Simulation summary

Within vdW-DF2, the point defect V(Cu)× (site 2 of 11) in Cu₁₁Sb₃ (Pm, monoclinic) (28-atom simulation cell) is found to have a density of states within about 0.4 eV of the Fermi level of 0.268 states/eV per atom.
Within DFT-r2SCAN, CoPdAu₂Sn₄ (C2/m, monoclinic) is found to have a density of states within about 0.2 eV of the Fermi level of 0.468 states/eV per atom.
AlB2As3 (I-4m2) was studied in DFT (LDA), where its calculated widest gap near the Fermi level equals 0.520 eV and its calculated gap between filled and empty levels equals 0.520 eV.
The point defect Ti(Co) in L12 CoPt₃ (x_Ti = 11.1%) was studied in DFT-PBEsol, where its density of states within about 0.4 eV of the Fermi level equals 1.296 states/eV per atom, its spin polarisation near the Fermi level equals -41.36 %, its net spin moment of the cell equals 22.48 μB and its largest spin moment on one atom equals 1.958 μB.
Within r2SCAN+D3(BJ)-ATM, the point defect Sb(Pd) in BaPdCl₄ (Pbcn, orthorhombic) (1 in every 4 substituted) is found to have a net spin moment of the cell of 1 μB and a largest spin moment on one atom of 0.686 μB.
The (110) surface plane of magnesium germanium nitride (MgGeN₂) (I4̄2d, tetragonal) (t_film = 6.6 Å) was studied in DFT-HSE06, where its calculated smallest direct gap equals 3.135 eV. In experiments on MgGeN2 (Pna21), the band gap is 4.28 eV (film, optical transmittance).
The (100) surface of SrCuGa2Al (I-4m2) (4.2 Å film) was studied in DFT-HSE06 (remark: doubtful: it includes the strain energy of another functional's geometry), where its surface energy equals 0.96 J/m2.
Within DFT-PBEsol, a (101̄1) slab of Fe₃AlGe (thickness: approx. 8 Å, indexing: ordered cell, substitution: In for outermost Al) is found to have a work function of 4.62 eV.
Within HSE06+D3(BJ), the point defect F(O) (site 2 of 3) in GeS₂O₈ (C2/m, monoclinic) (1 in every 24 substituted) (remark: doubtful: it relaxed to a cell whose proportions differ from the given one's by over 8%) is found to have a substitution energy of 0.75 eV.
Within DFT-HSE06, the (100) surface plane of BaCuPS₄ (I4̄, tetragonal) (t_film = 6.8 Å) is found to have an ionization energy of 5.98 eV.
The (010) surface of MnFe2Ga (Immm) (10.0 Å film) was studied in DFT-PBEsol, where its density of states within about 0.2 eV of the Fermi level equals 0.928 states/eV per atom, its spin polarisation near the Fermi level equals -11.95 % and its largest spin moment on one atom equals 3.456 μB.
The point defect Ge(Sc) (site 1 of 2) in Y₃ScO₆ (R3̄, rhombohedral) (1 in every 4 substituted) was studied in PET-OMat-S (machine-learned potential), where its substitution energy equals 5.68 eV.